Computed values

r2SCAN+rVV10 run on Ni2C6P2O9 (space group P-43m) finished: calculated band gap = 3.69 eV
DFT-HSE06 run on CdSbO3 (space group No. 146) finished: calculated band gap = 2.23 eV
rev-vdW-DF2 run on GeSiSe3 (space group No. 12) finished: calculated band gap = 0.59 eV
DFT-PBEsol run on LaIr2Ga2 (space group No. 129) finished: calculated band gap = 0.00 eV
DFT-r2SCAN run on SrAlSiH (space group P3m1) finished: calculated band gap = 0.90 eV; vs experiment: band gap = 0.63 eV (powder, optical absorption)
DFT-r2SCAN run on LaIrAs (space group No. 109) finished: calculated band gap = 0.00 eV; vs experiment: band gap = 0 eV (a metal, no gap)
DFT-HSE06 run on NaBaAgH4 (space group No. 156) finished: calculated band gap = 3.28 eV
DD-r2SCANH with spin-orbit coupling run on SrGeO3 (space group No. 2) finished: calculated band gap = 7.10 eV; vs experiment: SrGeO3 (cubic perovskite, Pm-3m): band gap = 2.7 eV
DD-RSH-CAM with spin-orbit coupling run on CaZn3O4 (space group No. 221) finished: calculated band gap = 3.42 eV
DFT-HSE06 run on CuAu-ordered Ga2AsP (space group No. 115) finished: calculated band gap = 1.89 eV; vs experiment: Ga2AsP (alloy, F-43m): band gap = 2.0 eV (300 K)
DD-r2SCANH with spin-orbit coupling run on MgCdSi2P4 (space group No. 82) finished: calculated band gap = 2.26 eV
DFT-HSE06 run on Ti3InN (space group No. 221) finished: calculated band gap = 0.00 eV
DFT-HSE06 run on CaLa2SnO6 (space group No. 148) finished: calculated band gap = 5.79 eV
DD-r2SCANH with spin-orbit coupling run on BaGa2Se4 (space group No. 66) finished: calculated band gap = 3.16 eV
an optimally tuned hybrid with spin-orbit coupling run on cubic RuO4 finished: calculated band gap = 4.44 eV
DFT-HSE06 run on Ag2ZnSiTe4 (space group No. 82) finished: calculated band gap = 1.53 eV